{"formula": "Al3 Bi8 Ga5", "sg": "Amm2", "xc": "DFT (PBEsol)", "mean atomic volume [Å^3/atom]": 32}
{"formula": "Cu5 Ge1", "sg": "C2/m", "xc": "DFT (r2SCAN)", "mean atomic volume [Å^3/atom]": 12}
{"formula": "PtAgCuAl", "sg": "Pmmm", "xc": "DFT (PBEsol)", "mean atomic volume [Å^3/atom]": 14}
{"formula": "C14H8O2", "sg": "P2_1/c", "case": "pressurized to 1 GPa", "xc": "r2SCAN+D3(BJ)", "mean atomic volume [Å^3/atom]": 9, "measured": "C14H8O2 (P21/c) at ambient pressure: volume 10.00 Å³/atom (296 K, diffraction)"}
{"formula": "TaWB", "sg": "P4/mbm", "xc": "DFT (r2SCAN)", "mean atomic volume [Å^3/atom]": 13}
{"formula": "Au2Co2TeO6", "sg": "C2/m", "case": "+1.5% biaxial strain in the (010) plane", "xc": "CHGNet 0.3.0 (machine-learned potential)", "mean atomic volume [Å^3/atom]": 15}
{"formula": "Co5 Ge1", "sg": "P-3m1", "xc": "DFT (r2SCAN)", "mean atomic volume [Å^3/atom]": 11}
{"formula": "Ga7AlAs2Sb6", "sg": "Pm", "case": "+0.8% biaxial strain in the (001) plane", "xc": "DFT (PBEsol)", "mean atomic volume [Å^3/atom]": 27}
{"formula": "C8H7BrS2", "sg": "P-1", "xc": "r2SCAN+D3(BJ)", "mean atomic volume [Å^3/atom]": 12}
{"formula": "monoclinic SrAl2O4", "case": "(100) plane strained biaxially by -1%", "xc": "MACE-MPA-0+D3(BJ) (machine-learned potential)", "mean atomic volume [Å^3/atom]": 14, "measured": "unstrained SrAl2O4 (P21): volume 13.71 Å³/atom (diffraction)"}
{"formula": "AgGaTe2", "sg": "F-43m", "xc": "DFT (PBEsol)", "mean atomic volume [Å^3/atom]": 30, "measured": "AgGaTe2 (I-42d): volume 29.51 Å³/atom (diffraction)"}
{"formula": "Ga5 Pt2", "sg": "R-3m", "xc": "DFT (r2SCAN)", "mean atomic volume [Å^3/atom]": 18}
{"formula": "HfFe6Ir", "sg": "P4/mmm", "xc": "SevenNet-0 (machine-learned potential)", "remark": "doubtful: it relaxed to a cell whose proportions differ from the given one's by over 8%", "mean atomic volume [Å^3/atom]": 13}
{"formula": "C3H20N4Se10", "sg": "Fmm2", "xc": "r2SCAN+rVV10", "mean atomic volume [Å^3/atom]": 15}
{"formula": "Cr1 N6 Zr5", "sg": "C2/m", "xc": "DFT (PBEsol)", "remark": "not the ground state", "mean atomic volume [Å^3/atom]": 11}
{"formula": "Ca3 Fe2 I2 O5", "sg": "I4/mmm", "xc": "DFT (r2SCAN)", "mean atomic volume [Å^3/atom]": 18}
{"formula": "CoAg3Sn4", "sg": "P-3m1", "xc": "DFT (r2SCAN)", "mean atomic volume [Å^3/atom]": 21}
{"formula": "Ag2 Hg1 Pb1 S2 Te2", "sg": "C2", "xc": "DFT (PBEsol)", "mean atomic volume [Å^3/atom]": 29}
{"formula": "Nb1 Ta1 V5", "sg": "P-1", "case": "pressurized to 20 GPa", "xc": "DFT (PBEsol)", "mean atomic volume [Å^3/atom]": 13}
{"formula": "Pt1 S3 Se3 Sn2", "sg": "P3m1", "xc": "HSE06+D3", "mean atomic volume [Å^3/atom]": 23}
{"formula": "Ag1 As1 Sr1", "sg": "I4_1md", "xc": "DFT (PBEsol)", "mean atomic volume [Å^3/atom]": 25, "measured": "Ag1 As1 Sr1 (P63/mmc): volume 24.55 Å³/atom (diffraction)"}
{"formula": "Ca3 Mg1 N2 Sb2 Zn2", "sg": "Pm", "xc": "PET-OMat-S (machine-learned potential)", "mean atomic volume [Å^3/atom]": 21}
{"formula": "Ca1 Co1 Ga4 Pd2", "sg": "R-3m", "xc": "SevenNet-0 (machine-learned potential)", "mean atomic volume [Å^3/atom]": 17}
{"formula": "Ir2 Nb1 Ti1 Y1", "sg": "I-4m2", "xc": "PET-OMAD-S (machine-learned potential)", "mean atomic volume [Å^3/atom]": 19}
{"formula": "Mg1 Sn1 Zn1", "sg": "P6_3/mmc", "xc": "hybrid DFT (HSE06)", "mean atomic volume [Å^3/atom]": 21}
{"formula": "C15H7Cl2N4O2", "sg": "P2_1/c", "case": "pressurized to 0.5 GPa", "xc": "r2SCAN+D3(BJ)", "mean atomic volume [Å^3/atom]": 11, "measured": "C15H7Cl2N4O2 (P21/c) at ambient pressure: volume 11.85 Å³/atom (293 K, diffraction)"}
{"formula": "K1 La1 O6 Sn1 Zr1", "sg": "I-4", "case": "(110) plane strained biaxially by +2%", "xc": "CHGNet 0.3.0 (machine-learned potential)", "mean atomic volume [Å^3/atom]": 14}
{"formula": "Hg2Tl4SeO", "sg": "P2/m", "xc": "SG4", "mean atomic volume [Å^3/atom]": 27}
{"formula": "Al2 Fe3 Ga1", "sg": "P-3m1", "xc": "PET-OMat-S (machine-learned potential)", "mean atomic volume [Å^3/atom]": 12}
{"formula": "GaAl4Sb2As3", "sg": "I-4m2", "xc": "DFT (r2SCAN)", "mean atomic volume [Å^3/atom]": 25}
{"formula": "In3GaAs4", "sg": "I4/mmm", "case": "at 0.5 GPa", "xc": "DFT (r2SCAN)", "mean atomic volume [Å^3/atom]": 22}
{"formula": "BaPbTa2O6", "sg": "P4/mmm", "case": "-2% biaxial strain in the (001) plane", "xc": "DFT (r2SCAN)", "mean atomic volume [Å^3/atom]": 13}